Computed values

We ran DFT-r2SCAN on a W-on-Cu substitution (site 2 of 2) in kesterite Cu2ZnGeTe4 (1 of 8 replaced) and found that its lattice constant a is 6.075 Å, its lattice constant c is 12.09 Å, its mean distance from the doped site to its 4 nearest neighbours is 2.585 Å and its change in volume per atom is 2.593 %.

When tetragonal ScTiAg4 [P4/mmm, No. 123] is calculated with DFT-r2SCAN, the lattice constant a is 3.463 Å and the lattice constant c is 8.866 Å.

When a Br-on-O substitution in cubic CdO [Fm-3m, No. 225] (1 of 16 replaced) is calculated with DFT-r2SCAN, the lattice constant a is 4.809 Å, the mean distance from the doped site to its 6 nearest neighbours is 2.634 Å and the change in volume per atom is 5.453 %.

We ran DFT-r2SCAN on an O-on-S substitution in tetragonal Zr4CuSe4S4 [I-4m2, No. 119] (1 of 8 replaced) and found that its lattice constant a is 7.463 Å, its lattice constant c is 10.58 Å, its mean distance from the doped site to its nearest neighbour is 2.122 Å and its change in volume per atom is 0.034 %.

When hexagonal SrPdSb [P-6m2, No. 187] is calculated with DFT-r2SCAN, the lattice constant a is 4.564 Å, the lattice constant c is 4.506 Å, the density is 6.451 g/cm³, the mean distance to the nearest neighbour is 2.912 Å and the shortest distance between two atoms is 2.635 Å.

When a Re-on-Mo substitution (next to 4 S and 2 Te) in a sheet of ordered MoS1.5Te0.5 (1 of 12 replaced) is calculated with DFT-r2SCAN, the lattice constant a is 3.278 Å, the lattice constant b is 5.659 Å, the height between the outermost atoms is 3.474 Å, the mean distance from the doped site to its 6 nearest neighbours is 2.484 Å and the change in area per atom is 0.499 %.

When trigonal FeCo3Pd2 [P3m1, No. 156] is calculated with DFT-PBEsol, the lattice constant a is 2.606 Å, the lattice constant c is 12.40 Å, the density is 10.14 g/cm³, the mean distance to the nearest neighbour is 2.478 Å and the shortest distance between two atoms is 2.387 Å.

We ran DFT-r2SCAN on orthorhombic ordered PbSnSe0.5Te1.5 [Cmmm, No. 65] and found that its lattice constant a is 9.020 Å, its lattice constant b is 12.72 Å, its lattice constant c is 4.512 Å, its density is 7.145 g/cm³, its mean distance to the nearest neighbour is 3.143 Å and its mean distance from Te to its 6 nearest neighbours is 3.211 Å.

When rhombohedral MgIn8Bi6 [R-3, No. 148] is calculated with DFT-r2SCAN, the lattice constant a is 8.609 Å and the lattice constant c is 22.63 Å.

When trigonal Cd5HgS3Se3 [P3m1, No. 156] is calculated with DFT-HSE06, the lattice constant a is 4.262 Å and the lattice constant c is 20.82 Å.

We ran DFT-HSE06 on calcium titanate-type MgAl2O4 and found that its lattice constant a is 2.772 Å, its lattice constant b is 9.158 Å and its lattice constant c is 9.359 Å. As measured, it has a = 2.798, b = 9.253, c = 9.446 Å (single crystal, single-crystal X-ray diffraction, on the paper's own axes).

We ran DFT-r2SCAN on monoclinic ordered In0.375Ga0.25Al0.375As [Cm, No. 8] and found that its lattice constant a is 7.141 Å, its lattice constant b is 4.123 Å and its lattice constant c is 27.13 Å.

We ran DFT-HSE06 on triclinic Cu2HgSiS2Te2 [P1, No. 1] and found that its lattice constant a is 5.820 Å, its lattice constant b is 5.802 Å, its lattice constant c is 6.849 Å, its density is 5.952 g/cm³, its mean distance to the nearest neighbour is 2.352 Å and its mean distance from Te to its 4 nearest neighbours is 2.635 Å.

When a Ti-on-vanadium substitution in tetragonal TaVPd6 [P4/mmm, No. 123] (1 of 4 replaced) is calculated with DFT-PBEsol, the lattice constant a is 5.501 Å, the lattice constant c is 3.881 Å, the mean distance from the doped site to its 12 nearest neighbours is 2.741 Å and the change in volume per atom is 0.271 %.

When orthorhombic MnWO4 [Cmcm, No. 63] is calculated with DFT-HSE06 (remark: not the ground state), the lattice constant a is 5.867 Å, the lattice constant b is 8.863 Å and the lattice constant c is 6.739 Å.

We ran DFT-PBEsol on a Fe-on-Ga substitution in cubic Mn3GaN [Pm-3m, No. 221] (1 of 7 replaced) and found that its lattice constant a is 3.725 Å, its mean distance from the doped site to its 12 nearest neighbours is 2.644 Å and its change in volume per atom is 0.176 %.

When Ca2La2Ru [P2/m] is calculated with DFT-r2SCAN, the lattice constant a is 5.454 Å, the lattice constant b is 5.450 Å and the lattice constant c is 5.996 Å.

When orthorhombic ordered In0.25Ga0.75As0.25Sb0.75 [Pmm2, No. 25] is calculated with DFT-r2SCAN, the lattice constant a is 4.328 Å, the lattice constant b is 4.338 Å and the lattice constant c is 12.25 Å.

We ran DFT-HSE06 on orthorhombic LuInO3 [Pnma, No. 62] and found that its lattice constant a is 5.710 Å, its lattice constant b is 8.187 Å, its lattice constant c is 5.405 Å, its density is 8.879 g/cm³, its mean distance to the nearest neighbour is 2.139 Å and its shortest distance between two atoms is 2.111 Å. Experimentally, LuInO3 (P63cm) has a density of 8.3 g/cm³.

When an As-on-O substitution (2-fold site) in orthorhombic CuSiO3 [Pmma, No. 51] (1 of 24 replaced) is calculated with r2SCAN+D3(BJ) (remark: not the ground state), the lattice constant a is 8.495 Å, the lattice constant b is 2.877 Å, the lattice constant c is 4.915 Å, the mean distance from the doped site to its 2 nearest neighbours is 2.249 Å and the change in volume per atom is 6.824 %.

When Ge substituting for Ni in HfNi2Si2 [I4/mmm] (1 in 10) is calculated with DFT-r2SCAN, the lattice constant a is 3.716 Å, the lattice constant c is 9.800 Å, the mean distance from the doped site to its 4 nearest neighbours is 2.420 Å and the change in volume per atom is 1.441 %.

We ran r2SCAN+D3(BJ) on Ge substituting for P (next to 4 Se) in AlPS2Se2 [P222] (1 in 4) and found that its lattice constant a is 5.633 Å, its lattice constant b is 6.007 Å, its lattice constant c is 9.646 Å, its mean distance from the doped site to its 4 nearest neighbours is 2.357 Å and its change in volume per atom is 0.424 %.

When tetragonal V4Co5 [I4/mmm, No. 139] is calculated with DFT-r2SCAN, the lattice constant a is 7.631 Å, the lattice constant c is 3.489 Å, the density is 8.147 g/cm³, the mean distance to the nearest neighbour is 2.412 Å and the mean distance from Co to its 12 nearest neighbours is 2.487 Å.

When Ti5Ru4Cu [P4/m] is calculated with DFT-r2SCAN, the lattice constant a is 6.839 Å and the lattice constant c is 3.076 Å.